Simulation summary

At the PBE level, tetragonal Zn₂CdHgS₄ (P-42m, #111) shows a ρ of 5.140 g/cm3, an average nearest-neighbour interatomic distance of 2.423 angstrom, a cell parameter a of 5.656 angstrom, a cell length c of 5.776 angstrom and an average of the 4 shortest interatomic distances from the S site of 2.470 angstrom. According to PBE, C15 ZrIr₂ has a ρ of 15.44 g/cm3, an average nearest-neighbour interatomic distance of 2.776 angstrom, a cell parameter a of 7.424 angstrom and an average of the 16 shortest interatomic distances from the Zr site of 3.112 angstrom. Measurements on it find a = 7.359 Å (C15). At the PBE level, monoclinic InNa₇O₄ (C2/m, #12) shows a ρ of 2.268 g/cm3, an average nearest-neighbour interatomic distance of 2.200 angstrom, a cell parameter a of 7.748 angstrom, a b of 8.099 angstrom, a cell length c of 7.930 angstrom and a β angle of the conventional unit cell of 90.99 degrees. At the r2SCAN level, orthorhombic MgCu₂ZnO₄ (Pmmm, #47) shows a ρ of 6.231 g/cm3, an average nearest-neighbour interatomic distance of 2.091 angstrom, a cell parameter a of 2.992 angstrom, a b of 4.186 angstrom, a cell length c of 5.974 angstrom and an average of the 6 shortest interatomic distances from the Cu site of 2.107 angstrom. At the PBEsol level, triclinic HFeSe₂ (P-1, #2) shows a ρ of 5.584 g/cm3, an average nearest-neighbour interatomic distance of 2.048 angstrom, a cell parameter a of 5.803 angstrom, a b of 5.805 angstrom, a cell length c of 8.076 angstrom and an avg. 1NN shell distance (Se site) of 2.188 angstrom. At the PBEsol level, orthorhombic Ge₂ZrHfO₆ (Pmm2, #25) shows a ρ of 6.203 g/cm3, an average nearest-neighbour interatomic distance of 2.045 angstrom, a cell parameter a of 3.992 angstrom, a b of 7.986 angstrom, a cell length c of 4.291 angstrom and an average of the 3 shortest interatomic distances from the Hf site of 2.007 angstrom. At the PBE level, Ca2AuAlO4 (P4/mmm) shows a ρ of 5.730 g/cm3, an average nearest-neighbour interatomic distance of 2.176 angstrom, a cell parameter a of 4.083 angstrom, a cell length c of 6.397 angstrom and an average of the 4 shortest interatomic distances from the Al site of 2.042 angstrom. According to PBEsol, B2 YZn has a ρ of 5.889 g/cm3, an average nearest-neighbour interatomic distance of 3.046 angstrom, a cell parameter a of 3.517 angstrom and an average of the 8 shortest interatomic distances from the Zn site of 3.046 angstrom. As measured, it has a = 3.577 Å.